Calculated properties

At the CHGNet 0.3.0 (machine-learned potential) level, HfTa₃ (space group Cmmm) (+3% [001] uniaxial strain) shows a V/N of 19.3 Å3/atom.

At the DFT (PBEsol) level, O₃SrTa (space group Pm3̄m) (in the unit cell of BaTaO₃) (remark: without LO-TO splitting) shows a highest phonon wavenumber at q = 0 (without LO–TO splitting) of 576 cm-1.

According to DFT (PBEsol), wurtz-stannite CdLi₂S₄Sn ((001) in-plane biaxial strain of +1.2%) has a lattice constant a of 8.036 Å, a unit cell dimension b of 7.018 Å, a cell length c of 6.435 Å, a ρ of 3.416 g/cm3, a nearest-neighbor distance averaged over all atoms of 2.422 Å and a d_min(Li–first shell) of 2.407 Å. When CdLi2S4Sn (Pmn21) is measured, a = 7.955, b = 6.968, c = 6.489 Å (296 K, diffraction, on the paper's own axes).

At the DFT (PBEsol) level, C₄Ti₅W₃ (space group R3m) ((0001) in-plane biaxial strain of +1%) shows a lattice constant a of 3.044 Å, a cell length c of 57.07 Å, a ρ of 9.125 g/cm3, a nearest-neighbor distance averaged over all atoms of 2.100 Å, a d_min(Ti–first shell) of 2.075 Å and a longest Ti–neighbour distance in the first coordination sphere of 2.112 Å.

According to DFT (PBE), ScGaO3 (space group R32) (remark: without LO-TO splitting) has a highest phonon wavenumber at q = 0 (without LO–TO splitting) of 627 cm-1.

At the DFT (PBEsol) level, AlIn₂NSb₂ (space group P3m1) shows an electronic DOS in a window of about ±0.2 eV centered on the Fermi energy of 0.216 states/eV per atom.

According to Tersoff (force field), SiGe (space group P3m1) (-0.75% uniaxial strain along [0001]) has a lowest zone-centre optic mode frequency (negative when imaginary) of 55.31 cm-1.

At the PET-OMat-S (machine-learned potential) level, LiTaZr (space group P6₃/mmc) shows an elastic constant C44 of 34.47 GPa.

According to PBE0@PBE, Si₂Sn (space group C2/m) has a calculated energy gap of 1.33 eV.

At the DFT (PBEsol) level, NbO₆Sr₂Ti (space group P4/mmm) ((110) in-plane biaxial strain of +0.8%) shows an electronic DOS in a window of about ±0.2 eV centered on the Fermi energy of 0.211 states/eV per atom, an E(ε) − E(0) of 1.757 meV atom⁻¹ and a mean in-plane stress (negative in compression) of 3.112 GPa.

According to DFT (PBE), defect chalcopyrite CdGa₂Te₄ (space group I4̄) (remark: doubtful) has an average electronic part of the relative permittivity of 10.04 and an orientationally averaged refractive index in the long-wavelength limit of 3.168. In experiments on CdGa2Te4 (I-4), the refractive index is 3 (spectroscopic ellipsometry).

At the DFT-LDA level, BaH₄Pb (space group P6̄m2) shows an electronic DOS in a window of about ±0.2 eV centered on the Fermi energy of 0.051 states/eV per atom.

According to PET-MAD-S 1.6 (machine-learned potential), Mg₂O₆SnTi (space group R3) has a V/N of 10.8 Å3/atom.

According to DFT (PBE), LaRu₄Sb₄Y (space group C2/m) (+0.75% [001] uniaxial strain) has a longest Ru–neighbour distance in the first coordination sphere of 2.599 Å and an average lateral strain of -0.263 %.

At the HSE06@PBE level, KLaO₆Sn₂ (space group P4/mmm) ((110) in-plane biaxial strain of +1%) shows a calculated energy gap of 3.35 eV.

According to MACE-MPA-0 (machine-learned potential), NiRu₂ (space group P3̄m1) has a V/N of 13.2 Å3/atom.

At the PET-OMAD-S (machine-learned potential) level, BrCl₅Cs₆ (space group Cmmm) shows a formation energy from the elements of -1.98 eV per atom.

At the rVV10 level, As₂B₃GaN₂ (space group Pmm2) shows a V/N of 14.7 Å3/atom.

According to DFT (PBE), HfO₆Pb₂Ti (space group P4mm) has a formation energy from the elements of -2.46 eV per atom.

According to revTPSS, Cd₂Ge (space group Fm3̄m) has a V/N of 22.1 Å3/atom.

According to PET-OMat-S (machine-learned potential), MnZn₄ (space group Im3̄m) (+1% [001] uniaxial strain) (remark: not the ground state) has an E(ε) − E(0) of 0.160 meV atom⁻¹ and an applied uniaxial stress (σ > 0 for tension) of 0.259 GPa.

At the MACE-MPA-0+D3(BJ) (machine-learned potential) level, MgCdZnO3 (space group Cm) (+1% uniaxial strain along [001]) shows a V/N of 13.4 Å3/atom.

At the DFT (PBE) level, MgSiN2 (space group P3m1) shows a V/N of 11.1 Å3/atom.

At the DFT (PBE) level, HfN₂Nb (space group P3m1) shows a ρ of 8.837 g/cm3, a nearest-neighbor distance averaged over all atoms of 2.059 Å, a lattice constant a of 3.320 Å and a cell length c of 5.895 Å.